When AlBiLa2O6 (C2/m) is calculated with r2SCAN, the crystal density is 7.365 g/cm3, the mean nearest-neighbour distance is 2.061 angstrom, the length of lattice vector a is 9.861 angstrom, the b is 5.692 angstrom, the c-axis length is 5.810 angstrom and the interaxial angle β in the conventional cell is 122.5 degrees.
When BiI (F-43m) is calculated with r²SCAN+D3(BJ), the crystal density is 5.389 g/cm3, the mean nearest-neighbour distance is 3.227 angstrom, the length of lattice vector a is 7.453 angstrom and the d_min(Bi–any atom) is 3.227 angstrom.
We ran PBE on AlInCu2S4 (P-3m1) and found that its crystal density is 3.895 g/cm3, its mean nearest-neighbour distance is 2.243 angstrom, its length of lattice vector a is 3.743 angstrom, its c-axis length is 13.95 angstrom and its average first-shell bond length around the S site is 2.350 angstrom.
We ran PBEsol on Au2BiCl (R3m) and found that its crystal density is 10.11 g/cm3, its mean nearest-neighbour distance is 2.519 angstrom, its length of lattice vector a is 3.804 angstrom, its c-axis length is 25.11 angstrom and its average Bi-site bond length (4 nearest neighbors) is 2.737 angstrom.
In experiments on Zn4CsAs3 (P4/mmm), a = 4.179, c = 10.571 Å (200 K, diffraction). When Zn4CsAs3 (P4/mmm) is calculated with r2SCAN, the crystal density is 5.525 g/cm3, the mean nearest-neighbour distance is 2.670 angstrom, the length of lattice vector a is 4.172 angstrom, the c-axis length is 10.69 angstrom and the average Cs-site bond length (20 nearest neighbors) is 4.045 angstrom.
We ran PBEsol on PbPt6Si2 (P-62m) and found that its crystal density is 16.64 g/cm3, its mean nearest-neighbour distance is 2.495 angstrom, its length of lattice vector a is 6.928 angstrom, its c-axis length is 3.442 angstrom and its average Pb-site bond length (9 nearest neighbors) is 2.742 angstrom.
We ran PBE on Ag3CsO2 (P-3m1) (remark: doubtful) and found that its crystal density is 4.875 g/cm3 and its c-axis length is 5.712 angstrom.
We ran PBE on Al3GaP2As2 (Fmm2) and found that its crystal density is 3.390 g/cm3, its mean nearest-neighbour distance is 2.418 angstrom, its length of lattice vector a is 7.946 angstrom, its b is 7.948 angstrom, its c-axis length is 11.25 angstrom and its average Ga-site bond length (4 nearest neighbors) is 2.442 angstrom.
We ran PBEsol on NbTi5O10 (Amm2) and found that its crystal density is 4.432 g/cm3, its mean nearest-neighbour distance is 1.929 angstrom, its length of lattice vector a is 9.953 angstrom, its b is 3.790 angstrom, its c-axis length is 9.778 angstrom and its average Nb-site bond length (6 nearest neighbors) is 2.052 angstrom.
When Ag3Au3Sn2 (P-6m2) is calculated with r2SCAN, the crystal density is 12.60 g/cm3, the mean nearest-neighbour distance is 2.946 angstrom, the length of lattice vector a is 6.068 angstrom, the c-axis length is 4.761 angstrom and the average Au-site bond length (12 nearest neighbors) is 2.993 angstrom.
In experiments on ZrO2 (P42/nmc), the density is 6.1 g/cm³ (tetragonal) and a = 5.11 Å (tetragonal, face-centred fluorite-type cell). We ran PBEsol on t-zirconium(IV) oxide and found that its crystal density is 6.152 g/cm3, its mean nearest-neighbour distance is 2.074 angstrom, its length of lattice vector a is 3.584 angstrom, its c-axis length is 5.177 angstrom and its d_min(Zr–any atom) is 2.074 angstrom.
When Al4NPSb2 (R3m) is calculated with PBEsol, the crystal density is 3.799 g/cm3, the mean nearest-neighbour distance is 2.307 angstrom, the length of lattice vector a is 3.897 angstrom, the c-axis length is 39.52 angstrom and the average first-shell bond length around the Al site is 2.398 angstrom.